According to PET-OMat-S (machine-learned potential), orthorhombic MgCd4SeTe4 [Imm2, orthorhombic] has a volume of 34.4 A^3/atom.
According to GGA-PBEsol, NbV5Sn2 [P-4m2] has a volume of 15.3 A^3/atom.
According to MACE-MPA-0 (machine-learned potential), monoclinic Y2Cu3In [Cm, monoclinic] has a volume of 20.1 A^3/atom.
According to r2SCAN meta-GGA, monoclinic PbCdSSe [C2/m, monoclinic] has a volume of 24.7 A^3/atom.
According to r2SCAN meta-GGA, cubic RuAgGaAl [F-43m, cubic] has a volume of 14.5 A^3/atom.
At the GGA-PBEsol level, monoclinic K3NaC4N4 [Pm, monoclinic] shows a volume of 35.2 A^3/atom.
According to MACE-MPA-0 (machine-learned potential), trigonal Hf2FePd9 [P-3m1, trigonal] (remark: not the ground state) has a volume of 15.8 A^3/atom.
At the DFT-LDA level, MgFeNi2C [P4/mmm] shows a volume of 10.3 A^3/atom.
According to BLYP, tetragonal IrGe [P4/nmm, tetragonal] has a volume of 16.7 A^3/atom. As measured, IrGe (Pnma) has a volume of 15.37 Å³/atom (diffraction).
At the r2SCAN meta-GGA level, orthorhombic CsRb3C4N4 [Fmm2, orthorhombic] shows a volume of 27.5 A^3/atom.
According to r2SCAN meta-GGA, monoclinic Mg2BeHgZn2Te6 [C2, monoclinic] has a volume of 30.2 A^3/atom.
According to OFR2, tetragonal Ta2CoRu5 [I4/mmm, tetragonal] (at 6 GPa) has a volume of 13.7 A^3/atom.
According to PET-OMAD-S (machine-learned potential), HP3-silicon disulfide has a volume of 21.8 A^3/atom. Measurements on it find a volume of 21.34 Å³/atom (diffraction).
According to HSE12s, tetragonal LaRuSn [P4/nmm, tetragonal] has a volume of 25.1 A^3/atom.
According to GGA-PBEsol, orthorhombic TiRh2Zn [Pmmm, orthorhombic] has a volume of 13.7 A^3/atom.
According to GGA-PBEsol, orthorhombic CaSnS3 [Pnma, orthorhombic] has a volume of 21.9 A^3/atom.
According to GFN1-xTB (tight binding), face-centered cubic platinum has a volume of 17.3 A^3/atom. In the lab, Pt (Fm-3m) shows a volume of 15.08 Å³/atom (diffraction).
According to PET-OMat-S (machine-learned potential), rhombohedral Rh2PtNiAl4 [R-3m, rhombohedral] has a volume of 13.5 A^3/atom.
According to r2SCAN+SOC, hexagonal W2GeC [P6_3/mmc, hexagonal] has a volume of 13.3 A^3/atom.
At the PET-OMat-S (machine-learned potential) level, B3 magnesium sulfide shows a volume of 23.1 A^3/atom. When MgS (Fm-3m) is measured, the volume is 17.61 Å³/atom (diffraction).
According to rVV10, orthorhombic CClN [Pmmn, orthorhombic] (at 1.5 GPa) has a volume of 17.2 A^3/atom. Measurements on CClN (Pmmn) at ambient pressure find a volume of 21.63 Å³/atom (diffraction).
According to GGA-PBEsol, ReB3 [R-3m] has a volume of 9.0 A^3/atom.
At the GGA-PBEsol level, MgZrN2 [I41/amd] (-1% biaxial strain in the (001) plane) shows a volume of 11.2 A^3/atom.
At the optB88-vdW level, tetragonal CaScSe2 [P4/mmm, tetragonal] shows a volume of 23.1 A^3/atom.